Cu2HgPbSeTe3 (Cm) by PBEsol => near-Fermi-level density of states (DOS, window half-width ≈ 0.2 eV) 0.269 states/eV per atom
CdSiP2 (I-42d), -0.75% biaxial strain in the (001) plane by r²SCAN => CBM effective mass 0.34 m_e
triclinic C10H8Br2Cl2N2Pt (P-1, triclinic) by N12-SX => calculated bandgap energy 3.1 eV
tetragonal CsPbBr3 by PET-MAD-S 1.6 (machine-learned potential) => average volume per atom 41 Å^3/atom [measured: CsPbBr3 (Pnma): volume 39.83 Å³/atom (diffraction)]